Relaxed structures from a DFT study of Er on Al's site in AlSb (F-43m)

They can include metastable forms and reference structures, such as a clean host or a free molecule. Learned potentials proposed many of the starting structures, and made any amorphous part.

A periodic cell (Al26ErSb27, charge +2), relaxed in r2SCAN+rVV10 with forces of up to 0.12 eV/Å left:
54
Lattice="9.2372 0 -9.2372 0 9.2372 -9.2372 9.2372 9.2372 0" pbc="T T T"
Sb 10.616 10.445 -17.098
Sb 13.742 13.716 -16.944
Sb 16.399 16.845 -16.421
Al 9.241 12.148 -15.522
Al 15.367 12.307 -15.38
Al 9.133 6.21 -15.209
Sb 10.767 13.716 -13.97
Sb 13.845 10.741 -13.865
Sb 13.843 16.809 -13.869
Sb 10.763 7.747 -13.798
Sb 16.926 13.724 -13.757
Sb 7.705 10.901 -13.724
Al 6.216 6.117 -12.257
Al 12.263 6.155 -12.281
Al 15.393 9.237 -12.315
Al 9.223 9.267 -12.259
Al 12.331 12.307 -12.344
Sb 11.291 16.845 -11.311
Sb 10.757 4.542 -10.775
Sb 7.722 7.687 -10.75
Sb 13.781 7.742 -10.778
Sb 4.755 10.904 -10.763
Sb 10.745 10.864 -10.762
Sb 13.953 13.725 -10.784
Sb 7.782 14.156 -10.692
Sb 17.067 10.457 -10.639
Al 3.263 6.211 -9.335
Al 15.499 12.16 -9.256
Er 9.219 17.33 -9.254
Al 9.229 6.084 -9.245
Al 15.194 6.198 -9.156
Al 6.219 9.268 -9.245
Al 12.243 9.266 -9.24
Al 2.952 12.151 -9.234
Al 9.232 12.435 -9.242
Sb 10.671 14.169 -7.8
Sb 7.701 4.542 -7.714
Sb 4.681 7.745 -7.708
Sb 10.736 7.685 -7.738
Sb 7.717 10.865 -7.722
Sb 13.701 10.908 -7.727
Al 3 3.342 -6.234
Al 12.239 6.105 -6.236
Al 6.197 6.156 -6.206
Al 3.06 9.238 -6.179
Al 9.238 9.265 -6.225
Al 5.937 0.376 -5.961
Sb 10.754 10.905 -4.766
Sb 7.699 7.743 -4.686
Sb 4.608 4.726 -4.628
Al 3.283 0.375 -3.293
Al 9.323 6.197 -3.279
Al 6.214 3.336 -3.025
Al 9.215 12.156 -2.973

A periodic cell (Al26ErSb27, charge -2), relaxed in r2SCAN+rVV10 with forces of up to 0.22 eV/Å left:
54
Lattice="9.2372 0 -9.2372 0 9.2372 -9.2372 9.2372 9.2372 0" pbc="T T T"
Al 12.19 12.178 -18.446
Al 15.223 15.418 -18.267
Sb 10.494 10.539 -17.22
Sb 13.78 13.715 -16.932
Sb 16.961 16.976 -16.887
Al 12.198 9.344 -15.52
Al 9.261 12.176 -15.53
Al 9.225 6.194 -15.36
Al 12.344 15.343 -15.397
Al 15.377 18.46 -15.379
Sb 10.821 13.692 -13.966
Sb 13.831 10.748 -13.899
Sb 13.843 16.928 -13.859
Sb 10.804 7.741 -13.846
Sb 7.691 10.803 -13.836
Sb 16.944 13.87 -13.84
Al 9.497 15.335 -12.455
Al 9.238 3.112 -12.284
Al 6.166 6.176 -12.307
Al 12.348 6.238 -12.261
Al 3.095 9.222 -12.31
Al 9.248 9.262 -12.304
Al 12.363 12.286 -12.298
Al 6.216 12.401 -12.262
Al 15.42 9.454 -12.246
Sb 10.817 4.65 -10.766
Sb 7.717 7.71 -10.757
Sb 4.648 10.81 -10.777
Sb 13.869 13.871 -10.771
Sb 13.812 7.817 -10.682
Sb 10.794 10.79 -10.734
Sb 7.785 13.972 -10.723
Sb 10.804 16.959 -10.748
Sb 17.14 10.872 -10.584
Al 6.176 3.098 -9.245
Al 3.111 6.189 -9.245
Al 9.256 6.153 -9.213
Al 6.175 9.263 -9.221
Al 9.29 12.361 -9.197
Al 12.326 9.285 -9.13
Sb 7.697 4.645 -7.662
Sb 4.636 7.739 -7.666
Sb 10.806 7.692 -7.659
Sb 7.751 10.79 -7.677
Sb 10.814 13.914 -7.652
Sb 13.872 10.854 -7.64
Al 3.127 3.157 -6.093
Al 6.216 6.24 -6.108
Al 9.329 9.264 -6.127
Al 6.184 12.3 -6.129
Sb 4.669 4.717 -4.557
Sb 7.827 7.761 -4.597
Sb 10.821 10.841 -4.583
Er 7.837 7.875 -1.382

A periodic cell (Al26ErSb27, charge -2, atomic moments summing to 0.9 μB), relaxed in r2SCAN+rVV10:
54
Lattice="9.2372 0 -9.2372 0 9.2372 -9.2372 9.2372 9.2372 0" pbc="T T T"
Al 12.185 12.186 -18.416
Al 15.338 15.355 -18.284
Sb 10.492 10.525 -17.223
Sb 13.767 13.758 -16.929
Sb 16.969 16.994 -16.877
Al 12.182 9.342 -15.532
Al 9.296 12.185 -15.529
Al 9.213 6.181 -15.374
Al 6.169 9.223 -15.363
Al 15.4 12.318 -15.377
Al 12.323 15.382 -15.383
Sb 10.8 7.731 -13.859
Sb 13.793 10.765 -13.918
Sb 10.775 13.76 -13.94
Sb 7.707 10.818 -13.845
Sb 16.95 13.855 -13.836
Sb 13.859 16.932 -13.844
Al 9.436 15.363 -12.361
Al 9.237 3.102 -12.273
Al 6.173 6.162 -12.3
Al 12.359 6.239 -12.266
Al 3.112 9.228 -12.294
Al 9.252 9.262 -12.312
Al 15.415 9.477 -12.299
Al 12.334 12.319 -12.314
Al 6.205 12.374 -12.27
Sb 10.822 4.648 -10.763
Sb 7.716 7.714 -10.759
Sb 4.637 10.82 -10.762
Sb 13.873 13.855 -10.761
Sb 13.885 7.795 -10.706
Sb 10.798 10.795 -10.744
Sb 7.761 13.877 -10.706
Sb 10.835 17.007 -10.727
Sb 17.085 10.836 -10.627
Al 3.102 6.184 -9.258
Al 6.199 3.099 -9.239
Al 9.259 6.163 -9.215
Al 6.169 9.262 -9.218
Al 12.346 9.276 -9.179
Al 9.291 12.345 -9.185
Sb 7.711 4.646 -7.654
Sb 4.62 7.731 -7.671
Sb 10.801 7.719 -7.673
Sb 7.737 10.793 -7.671
Sb 13.894 10.826 -7.652
Sb 10.819 13.903 -7.655
Al 3.127 3.133 -6.11
Al 6.209 6.235 -6.114
Al 9.303 9.275 -6.122
Sb 4.668 4.692 -4.568
Sb 7.767 7.795 -4.589
Sb 10.826 10.828 -4.575
Er 7.883 7.877 -1.352

A periodic cell (Al26ErSb27, charge -4), relaxed in r2SCAN+rVV10 with forces of up to 0.15 eV/Å left:
54
Lattice="9.2372 0 -9.2372 0 9.2372 -9.2372 9.2372 9.2372 0" pbc="T T T"
Al 12.204 12.198 -18.435
Al 15.353 15.334 -18.321
Sb 10.497 10.555 -17.219
Sb 13.776 13.775 -16.934
Sb 16.992 16.983 -16.913
Al 12.189 9.336 -15.519
Al 9.273 12.199 -15.513
Al 12.318 15.38 -15.376
Al 18.447 15.397 -15.386
Al 15.413 18.432 -15.386
Sb 10.799 7.713 -13.853
Sb 13.803 10.772 -13.904
Sb 10.759 13.784 -13.925
Sb 13.864 16.923 -13.85
Sb 7.692 10.813 -13.839
Sb 16.94 13.858 -13.837
Al 9.408 15.407 -12.384
Al 9.228 3.081 -12.284
Al 6.17 6.164 -12.297
Al 3.109 9.217 -12.301
Al 9.257 9.261 -12.312
Al 15.402 9.484 -12.262
Al 12.317 12.316 -12.314
Al 12.378 6.239 -12.248
Al 6.233 12.394 -12.242
Sb 10.813 4.647 -10.776
Sb 7.719 7.709 -10.751
Sb 4.648 10.822 -10.778
Sb 13.856 13.863 -10.765
Sb 13.862 7.831 -10.688
Sb 10.802 10.79 -10.73
Sb 7.783 13.857 -10.662
Sb 10.804 17.045 -10.715
Sb 17.129 10.822 -10.582
Al 6.178 3.078 -9.258
Al 12.313 15.424 -9.275
Al 9.258 6.148 -9.21
Al 6.171 9.268 -9.213
Al 12.341 9.261 -9.167
Al 9.306 12.344 -9.179
Sb 7.684 4.644 -7.662
Sb 4.62 7.722 -7.677
Sb 10.803 7.705 -7.67
Sb 7.759 10.794 -7.674
Sb 13.885 10.824 -7.644
Sb 10.843 13.881 -7.643
Al 6.167 12.311 -6.153
Al 3.157 3.136 -6.089
Al 6.218 6.242 -6.099
Al 9.321 9.263 -6.129
Sb 7.753 7.867 -4.623
Sb 10.839 10.835 -4.591
Sb 4.689 4.694 -4.548
Er 7.822 7.833 -1.426

A periodic cell (Al26ErSb27, charge -4, atomic moments summing to 0.7 μB), relaxed in r2SCAN+rVV10 with forces of up to 0.18 eV/Å left:
54
Lattice="9.2372 0 -9.2372 0 9.2372 -9.2372 9.2372 9.2372 0" pbc="T T T"
Al 12.194 12.197 -18.423
Al 15.325 15.345 -18.288
Sb 10.495 10.559 -17.214
Sb 13.776 13.757 -16.916
Sb 16.976 16.988 -16.896
Al 12.182 9.314 -15.524
Al 9.287 12.201 -15.517
Al 6.173 9.229 -15.378
Al 15.396 12.294 -15.363
Al 12.328 15.382 -15.392
Al 18.449 15.404 -15.386
Sb 10.8 7.711 -13.852
Sb 13.803 10.748 -13.895
Sb 10.795 13.767 -13.941
Sb 13.859 16.948 -13.851
Sb 7.708 10.817 -13.829
Sb 16.935 13.864 -13.838
Al 9.434 15.367 -12.395
Al 9.223 3.098 -12.279
Al 6.174 6.173 -12.3
Al 12.367 6.223 -12.259
Al 3.102 9.235 -12.294
Al 9.263 9.255 -12.306
Al 15.43 9.459 -12.266
Al 12.335 12.303 -12.313
Al 6.235 12.379 -12.246
Sb 10.818 4.649 -10.773
Sb 7.72 7.726 -10.752
Sb 4.654 10.824 -10.764
Sb 13.866 13.87 -10.775
Sb 13.852 7.778 -10.675
Sb 10.81 10.799 -10.746
Sb 7.787 13.921 -10.714
Sb 10.809 17.006 -10.728
Sb 17.136 10.859 -10.568
Al 3.086 6.179 -9.263
Al 6.186 3.102 -9.249
Al 9.26 6.151 -9.214
Al 6.174 9.261 -9.207
Al 12.344 9.269 -9.177
Al 9.271 12.332 -9.209
Sb 7.698 4.652 -7.656
Sb 4.622 7.723 -7.672
Sb 10.8 7.72 -7.674
Sb 7.732 10.808 -7.661
Sb 13.879 10.838 -7.655
Sb 10.809 13.891 -7.667
Al 3.128 3.138 -6.106
Al 6.215 6.231 -6.106
Al 9.301 9.272 -6.131
Sb 4.681 4.689 -4.558
Sb 7.795 7.79 -4.617
Sb 10.819 10.838 -4.587
Er 7.828 7.869 -1.403

A periodic cell (Al26ErSb27, charge -3, atomic moments summing to 0.4 μB), relaxed in r2SCAN+rVV10 with forces of up to 0.16 eV/Å left:
54
Lattice="9.2372 0 -9.2372 0 9.2372 -9.2372 9.2372 9.2372 0" pbc="T T T"
Al 12.196 12.188 -18.439
Al 15.283 15.399 -18.298
Sb 10.497 10.543 -17.22
Sb 13.785 13.747 -16.941
Sb 16.973 16.995 -16.895
Al 12.199 9.34 -15.519
Al 9.273 12.184 -15.522
Al 9.212 6.186 -15.376
Al 12.333 15.352 -15.39
Al 15.389 18.451 -15.378
Sb 10.8 7.731 -13.85
Sb 13.824 10.762 -13.901
Sb 10.787 13.736 -13.94
Sb 13.844 16.927 -13.855
Sb 7.689 10.81 -13.84
Sb 16.944 13.866 -13.841
Al 9.44 15.355 -12.399
Al 9.228 3.096 -12.283
Al 6.166 6.172 -12.305
Al 12.362 6.246 -12.254
Al 3.093 9.216 -12.302
Al 9.251 9.266 -12.308
Al 15.429 9.462 -12.268
Al 12.343 12.3 -12.305
Al 6.221 12.396 -12.256
Sb 10.817 4.648 -10.775
Sb 7.719 7.71 -10.755
Sb 4.644 10.814 -10.779
Sb 13.867 13.866 -10.768
Sb 13.833 7.836 -10.689
Sb 10.797 10.79 -10.73
Sb 7.79 13.904 -10.705
Sb 10.803 16.987 -10.729
Sb 17.136 10.846 -10.581
Al 6.183 3.087 -9.251
Al 3.099 6.185 -9.256
Al 9.259 6.149 -9.212
Al 6.172 9.266 -9.217
Al 9.295 12.353 -9.19
Al 12.33 9.274 -9.146
Sb 7.695 4.641 -7.662
Sb 4.632 7.727 -7.669
Sb 10.805 7.698 -7.661
Sb 7.756 10.79 -7.675
Sb 13.876 10.843 -7.643
Sb 10.823 13.902 -7.647
Al 3.138 3.148 -6.091
Al 6.223 6.238 -6.103
Al 9.323 9.263 -6.126
Al 6.178 12.308 -6.143
Sb 4.675 4.711 -4.553
Sb 7.808 7.796 -4.611
Sb 10.827 10.84 -4.586
Er 7.823 7.854 -1.398

A periodic cell (Al26ErSb27, charge -3, atomic moments summing to 1.1 μB), relaxed in r2SCAN+rVV10 with forces of up to 0.22 eV/Å left:
54
Lattice="9.2372 0 -9.2372 0 9.2372 -9.2372 9.2372 9.2372 0" pbc="T T T"
Al 12.192 12.2 -18.418
Al 15.349 15.324 -18.285
Sb 10.49 10.55 -17.226
Sb 13.764 13.769 -16.915
Sb 16.946 16.992 -16.86
Al 12.175 9.314 -15.536
Al 9.296 12.198 -15.52
Al 9.211 6.173 -15.375
Al 15.389 12.312 -15.371
Al 12.319 15.395 -15.392
Al 6.166 9.249 -15.349
Sb 13.791 10.753 -13.921
Sb 10.795 13.772 -13.947
Sb 10.797 7.72 -13.849
Sb 7.714 10.826 -13.824
Sb 16.936 13.856 -13.834
Sb 13.861 16.936 -13.841
Al 9.434 15.327 -12.353
Al 9.243 3.115 -12.272
Al 6.178 6.168 -12.295
Al 12.37 6.225 -12.27
Al 3.121 9.249 -12.296
Al 9.261 9.26 -12.304
Al 15.427 9.475 -12.296
Al 12.337 12.313 -12.324
Al 6.21 12.373 -12.265
Sb 10.827 4.664 -10.761
Sb 7.719 7.724 -10.754
Sb 4.654 10.826 -10.755
Sb 10.81 10.807 -10.757
Sb 13.876 13.855 -10.774
Sb 13.898 7.77 -10.709
Sb 7.761 13.89 -10.721
Sb 10.849 16.995 -10.748
Sb 17.102 10.854 -10.609
Al 3.102 6.172 -9.257
Al 6.199 3.114 -9.23
Al 9.262 6.166 -9.212
Al 6.175 9.261 -9.208
Al 12.349 9.272 -9.2
Al 9.271 12.33 -9.204
Sb 4.629 7.722 -7.672
Sb 10.798 7.738 -7.677
Sb 7.721 10.807 -7.657
Sb 13.884 10.828 -7.66
Sb 10.799 13.902 -7.674
Sb 7.714 4.662 -7.648
Al 3.106 3.131 -6.129
Al 6.207 6.222 -6.102
Al 9.282 9.273 -6.121
Sb 4.661 4.671 -4.575
Sb 7.77 7.767 -4.576
Sb 10.817 10.83 -4.583
Er 7.872 7.868 -1.36

A periodic cell (Al26ErSb27, charge -1, atomic moments summing to 0.5 μB), relaxed in r2SCAN+rVV10 with forces of up to 0.27 eV/Å left:
54
Lattice="9.2372 0 -9.2372 0 9.2372 -9.2372 9.2372 9.2372 0" pbc="T T T"
Al 12.183 12.175 -18.444
Al 15.267 15.355 -18.254
Sb 10.498 10.528 -17.217
Sb 13.754 13.712 -16.912
Sb 16.934 16.952 -16.848
Al 12.187 9.333 -15.526
Al 9.268 12.175 -15.534
Al 15.411 12.305 -15.364
Al 12.327 15.362 -15.39
Al 9.237 6.178 -15.346
Al 6.143 9.237 -15.349
Sb 10.803 13.711 -13.966
Sb 13.8 10.755 -13.917
Sb 13.854 16.914 -13.851
Sb 10.805 7.742 -13.842
Sb 7.706 10.81 -13.83
Sb 16.939 13.863 -13.837
Al 9.468 15.341 -12.435
Al 9.258 3.134 -12.292
Al 6.176 6.171 -12.298
Al 12.358 6.233 -12.274
Al 3.122 9.237 -12.321
Al 9.25 9.258 -12.3
Al 15.412 9.462 -12.291
Al 12.35 12.304 -12.307
Al 6.197 12.386 -12.278
Sb 10.826 4.662 -10.757
Sb 7.718 7.714 -10.757
Sb 4.65 10.81 -10.766
Sb 13.872 13.862 -10.774
Sb 10.857 16.949 -10.769
Sb 13.878 7.777 -10.696
Sb 10.796 10.796 -10.745
Sb 7.752 13.954 -10.726
Sb 17.063 10.901 -10.649
Al 6.176 3.131 -9.217
Al 3.128 6.176 -9.234
Al 9.256 6.166 -9.216
Al 6.177 9.259 -9.221
Al 12.338 9.284 -9.158
Al 9.285 12.359 -9.191
Sb 4.634 7.742 -7.668
Sb 10.803 7.707 -7.67
Sb 7.736 10.794 -7.676
Sb 10.813 13.912 -7.658
Sb 7.713 4.661 -7.649
Sb 13.885 10.837 -7.648
Al 3.119 3.142 -6.112
Al 6.201 6.234 -6.112
Al 9.316 9.278 -6.129
Sb 4.661 4.697 -4.574
Sb 7.785 7.767 -4.581
Sb 10.823 10.834 -4.581
Er 7.916 7.93 -1.315

A periodic cell (Al26ErSb27, charge +1, atomic moments summing to 0.6 μB), relaxed in r2SCAN+rVV10:
54
Lattice="9.2372 0 -9.2372 0 9.2372 -9.2372 9.2372 9.2372 0" pbc="T T T"
Sb 10.683 10.636 -17.034
Sb 13.764 13.779 -16.933
Sb 16.571 16.727 -16.566
Al 12.293 9.256 -15.42
Al 15.376 12.319 -15.393
Al 9.219 6.129 -15.278
Sb 13.838 10.767 -13.873
Sb 10.778 13.778 -13.947
Sb 13.844 16.936 -13.867
Sb 10.773 7.724 -13.837
Sb 7.706 10.846 -13.808
Sb 16.913 13.788 -13.79
Al 6.168 6.176 -12.305
Al 12.296 6.167 -12.304
Al 9.228 9.257 -12.305
Al 15.383 9.261 -12.326
Al 12.317 12.319 -12.335
Al 18.464 12.271 -12.269
Sb 11.146 16.726 -11.139
Sb 10.76 4.613 -10.776
Sb 7.698 7.718 -10.773
Sb 13.83 7.724 -10.779
Sb 4.668 10.847 -10.766
Sb 10.762 10.815 -10.778
Sb 13.921 13.789 -10.797
Sb 16.965 10.702 -10.74
Sb 7.729 13.967 -10.746
Er 9.167 17.809 -9.308
Al 12.234 3.013 -9.24
Al 3.195 6.128 -9.249
Al 15.269 6.129 -9.218
Al 9.227 6.158 -9.246
Al 6.17 9.259 -9.242
Al 12.29 9.26 -9.244
Al 15.44 12.274 -9.243
Al 9.233 12.357 -9.24
Sb 7.701 4.611 -7.711
Sb 4.64 7.722 -7.699
Sb 10.756 7.716 -7.717
Sb 7.698 10.814 -7.708
Sb 13.796 10.841 -7.718
Sb 10.741 13.958 -7.73
Al 9.238 3.009 -6.241
Al 3.053 3.177 -6.181
Al 6.173 6.166 -6.175
Al 12.286 6.172 -6.188
Al 9.232 9.259 -6.181
Al 6.057 0.179 -6.067
Sb 10.757 10.841 -4.674
Sb 4.611 4.671 -4.625
Sb 7.697 7.724 -4.64
Al 3.171 0.178 -3.177
Al 9.259 6.128 -3.204
Al 6.174 3.188 -3.064

A periodic cell (Al26ErSb27, charge +2), relaxed in r2SCAN+rVV10 with forces of up to 0.26 eV/Å left:
54
Lattice="9.2372 0 -9.2372 0 9.2372 -9.2372 9.2372 9.2372 0" pbc="T T T"
Sb 10.893 10.644 -17.028
Sb 13.854 13.833 -16.91
Sb 16.912 16.749 -16.903
Al 9.493 12.347 -15.357
Al 15.304 18.325 -15.288
Sb 10.831 7.642 -13.869
Sb 7.77 10.714 -13.922
Sb 13.874 10.765 -13.87
Sb 16.918 13.837 -13.843
Sb 10.833 13.929 -13.77
Sb 13.745 16.889 -13.734
Al 6.223 12.303 -12.376
Al 6.193 6.178 -12.298
Al 9.305 9.179 -12.335
Al 12.337 12.285 -12.326
Sb 17.019 10.662 -10.902
Sb 10.826 4.554 -10.81
Sb 13.884 7.645 -10.817
Sb 7.745 7.68 -10.769
Sb 4.708 10.786 -10.787
Sb 10.798 10.754 -10.789
Sb 7.726 13.825 -10.799
Sb 13.776 13.936 -10.822
Sb 10.72 17.042 -10.71
Al 15.359 12.364 -9.465
Al 9.303 6.105 -9.286
Al 12.343 9.18 -9.295
Al 9.261 12.306 -9.253
Al 6.128 15.326 -9.267
Al 3.024 6.248 -9.2
Al 6.203 9.226 -9.239
Al 3.139 12.306 -9.241
Er 7.985 1.206 -7.991
Sb 13.931 10.712 -7.76
Sb 7.763 4.505 -7.747
Sb 4.691 7.666 -7.7
Sb 10.787 7.679 -7.729
Sb 7.72 10.778 -7.706
Sb 10.806 13.823 -7.713
Al 3.151 3.072 -6.209
Al 6.215 6.088 -6.198
Al 12.317 6.17 -6.181
Al 9.255 9.227 -6.191
Al 6.174 12.308 -6.163
Al 0.038 6.093 -6.114
Al 3.144 9.198 -6.147
Sb 4.67 4.576 -4.655
Sb 7.72 7.665 -4.676
Sb 10.803 10.788 -4.696
Al 3.122 6.104 -3.105
Al 6.151 9.195 -3.143
Al 9.257 12.317 -3.132
Al 3.022 0.13 -3.008
Al 9.227 6.24 -3.019

A periodic cell (Al26ErSb27, charge +2), relaxed in r2SCAN+rVV10 with forces of up to 0.21 eV/Å left:
54
Lattice="9.2372 0 -9.2372 0 9.2372 -9.2372 9.2372 9.2372 0" pbc="T T T"
Sb 10.659 10.579 -17.065
Sb 13.767 13.761 -16.936
Sb 16.477 16.765 -16.496
Al 9.243 12.22 -15.491
Al 15.36 12.303 -15.387
Al 9.188 6.155 -15.271
Sb 10.782 13.756 -13.953
Sb 13.824 10.727 -13.883
Sb 13.856 16.88 -13.859
Sb 10.769 7.711 -13.828
Sb 7.737 10.86 -13.763
Sb 16.905 13.75 -13.78
Al 12.274 6.137 -12.298
Al 6.194 6.156 -12.276
Al 9.248 9.246 -12.281
Al 12.322 12.304 -12.346
Al 18.437 12.21 -12.234
Sb 11.229 16.757 -11.236
Sb 10.75 4.568 -10.776
Sb 7.72 7.698 -10.756
Sb 13.793 7.713 -10.79
Sb 10.773 10.816 -10.765
Sb 13.93 13.751 -10.8
Sb 17.013 10.552 -10.688
Sb 4.72 10.864 -10.738
Sb 7.771 14.017 -10.71
Al 3.199 6.155 -9.271
Al 15.468 12.213 -9.258
Er 9.22 17.606 -9.266
Al 9.235 6.123 -9.237
Al 15.254 6.161 -9.224
Al 6.197 9.246 -9.226
Al 12.286 9.252 -9.231
Al 2.992 12.226 -9.238
Al 9.247 12.366 -9.226
Sb 7.698 4.571 -7.718
Sb 4.651 7.71 -7.701
Sb 10.751 7.699 -7.718
Sb 7.708 10.819 -7.698
Sb 13.769 10.856 -7.709
Sb 10.727 14 -7.737
Al 3.051 3.22 -6.173
Al 6.179 6.14 -6.188
Al 12.277 6.154 -6.204
Al 3.042 9.231 -6.197
Al 9.239 9.252 -6.182
Al 6.03 0.268 -6.012
Sb 7.686 7.715 -4.666
Sb 10.756 10.854 -4.691
Sb 4.63 4.669 -4.603
Al 3.231 0.268 -3.204
Al 9.264 6.156 -3.223
Al 6.137 9.228 -3.092
Al 6.214 3.223 -3.029

A periodic cell (Al26ErSb27, charge +1, atomic moments summing to 0.5 μB), relaxed in r2SCAN+rVV10 with forces of up to 0.31 eV/Å left:
54
Lattice="9.2372 0 -9.2372 0 9.2372 -9.2372 9.2372 9.2372 0" pbc="T T T"
Al 12.348 12.374 -18.238
Sb 17.029 17.071 -17.035
Sb 13.935 13.946 -16.887
Sb 10.68 10.689 -16.836
Al 9.245 6.246 -15.47
Al 15.366 12.284 -15.379
Al 12.305 9.211 -15.346
Al 9.205 12.312 -15.341
Sb 16.876 13.952 -13.957
Sb 13.965 16.891 -13.978
Sb 10.777 13.832 -13.858
Sb 10.751 7.679 -13.804
Sb 7.66 10.79 -13.782
Sb 13.821 10.773 -13.842
Al 18.231 12.386 -12.369
Al 12.418 18.306 -12.417
Al 12.265 6.112 -12.273
Al 6.152 6.162 -12.292
Al 9.216 9.232 -12.284
Al 15.327 9.213 -12.324
Al 12.293 12.303 -12.3
Al 9.211 15.337 -12.341
Sb 13.796 7.681 -10.762
Sb 10.753 10.775 -10.757
Sb 7.672 13.836 -10.755
Sb 13.855 13.834 -10.791
Sb 10.803 16.788 -10.799
Sb 10.711 4.539 -10.726
Sb 7.678 7.689 -10.747
Sb 4.54 10.733 -10.72
Sb 16.811 10.71 -10.714
Al 9.172 6.122 -9.183
Al 15.456 6.247 -9.247
Al 6.124 9.189 -9.182
Al 12.277 9.229 -9.221
Al 9.215 12.304 -9.219
Al 15.332 12.318 -9.21
Al 12.346 15.333 -9.214
Sb 7.648 4.58 -7.653
Sb 4.586 7.659 -7.655
Sb 10.736 7.686 -7.687
Sb 7.671 10.764 -7.681
Sb 13.777 10.788 -7.668
Sb 10.756 13.832 -7.679
Al 6.225 0.086 -6.231
Al 12.277 6.157 -6.156
Al 3.025 3.076 -6.094
Al 6.121 6.126 -6.12
Al 9.174 9.189 -6.132
Sb 4.571 4.6 -4.575
Sb 7.653 7.661 -4.586
Sb 10.713 10.73 -4.547
Al 6.09 3.078 -3.026
Er 1.252 1.23 -1.283

A periodic cell (Al26ErSb27, charge +1, atomic moments summing to 0.6 μB), relaxed in r2SCAN+rVV10 with forces of up to 0.16 eV/Å left:
54
Lattice="9.2372 0 -9.2372 0 9.2372 -9.2372 9.2372 9.2372 0" pbc="T T T"
Sb 10.604 10.566 -17.136
Sb 13.754 13.772 -16.962
Sb 16.621 16.75 -16.578
Al 15.377 12.327 -15.422
Al 9.252 6.138 -15.299
Sb 10.781 13.776 -13.98
Sb 13.805 10.77 -13.94
Sb 13.853 16.934 -13.886
Sb 10.79 7.731 -13.843
Sb 7.721 10.856 -13.817
Sb 16.915 13.812 -13.834
Al 15.368 9.301 -12.376
Al 12.325 12.326 -12.365
Al 6.179 6.185 -12.324
Al 12.332 6.189 -12.31
Al 9.243 9.265 -12.315
Sb 11.164 16.753 -11.108
Sb 10.784 4.631 -10.794
Sb 7.711 7.718 -10.79
Sb 13.868 7.749 -10.783
Sb 10.781 10.824 -10.793
Sb 16.911 10.813 -10.825
Sb 4.683 10.853 -10.782
Sb 13.908 13.812 -10.824
Sb 7.758 13.989 -10.748
Er 8.987 17.802 -9.509
Al 6.187 3.091 -9.251
Al 9.243 6.167 -9.262
Al 6.187 9.267 -9.26
Al 12.313 9.279 -9.253
Al 3.209 6.136 -9.246
Al 15.288 6.138 -9.207
Al 9.259 12.368 -9.247
Sb 7.715 4.632 -7.715
Sb 4.665 7.732 -7.71
Sb 10.773 7.728 -7.736
Sb 7.713 10.824 -7.725
Sb 13.827 10.85 -7.724
Sb 10.774 13.948 -7.729
Al 9.25 2.988 -6.286
Al 3.017 9.256 -6.251
Al 3.083 3.175 -6.182
Al 6.199 6.191 -6.17
Al 12.296 6.175 -6.208
Al 9.254 9.278 -6.198
Al 6.076 0.175 -6.073
Sb 10.778 10.846 -4.678
Sb 4.637 4.684 -4.631
Sb 7.728 7.751 -4.636
Al 3.19 0.173 -3.189
Al 9.303 6.143 -3.212
Al 0.009 3.087 -3.082
Al 6.197 3.207 -3.065
Al 2.974 2.986 -0.021

A periodic cell (Al26ErSb27), relaxed in r2SCAN+rVV10 with forces of up to 0.15 eV/Å left:
54
Lattice="9.2372 0 -9.2372 0 9.2372 -9.2372 9.2372 9.2372 0" pbc="T T T"
Sb 10.791 10.814 -16.924
Sb 13.807 13.815 -16.942
Sb 16.741 16.746 -16.742
Al 12.305 9.253 -15.406
Al 15.386 12.316 -15.402
Al 9.24 6.109 -15.338
Sb 10.772 7.707 -13.859
Sb 7.691 10.791 -13.856
Sb 13.833 10.781 -13.878
Sb 10.771 13.817 -13.901
Sb 13.844 16.936 -13.866
Sb 16.926 13.831 -13.839
Al 9.239 3.095 -12.327
Al 12.319 6.173 -12.32
Al 9.226 9.24 -12.323
Al 15.365 9.261 -12.346
Al 12.31 12.315 -12.324
Al 15.39 15.395 -12.321
Sb 10.973 16.746 -10.965
Sb 16.843 10.883 -10.864
Sb 10.775 4.636 -10.788
Sb 7.688 7.702 -10.785
Sb 13.857 7.713 -10.776
Sb 4.621 10.792 -10.785
Sb 10.767 10.782 -10.785
Sb 13.873 13.831 -10.784
Sb 7.703 13.874 -10.771
Er 9.162 18.238 -9.311
Al 6.145 3.095 -9.23
Al 3.138 6.107 -9.229
Al 15.326 6.104 -9.237
Al 9.229 6.164 -9.245
Al 6.151 9.241 -9.247
Al 12.31 9.247 -9.239
Al 9.233 12.316 -9.24
Sb 7.687 4.635 -7.698
Sb 4.617 7.707 -7.7
Sb 10.767 7.708 -7.707
Sb 7.688 10.781 -7.705
Sb 13.847 10.788 -7.698
Sb 10.765 13.867 -7.706
Al 3.071 3.092 -6.162
Al 9.226 3.072 -6.18
Al 6.156 6.173 -6.153
Al 12.302 6.156 -6.172
Al 9.235 9.247 -6.163
Al 6.115 0.021 -6.121
Sb 4.615 4.629 -4.621
Sb 7.7 7.713 -4.615
Sb 10.773 10.788 -4.623
Al 3.115 0.022 -3.12
Al 6.162 3.099 -3.078
Al 9.24 6.106 -3.144
Al 3.057 3.071 -0.016
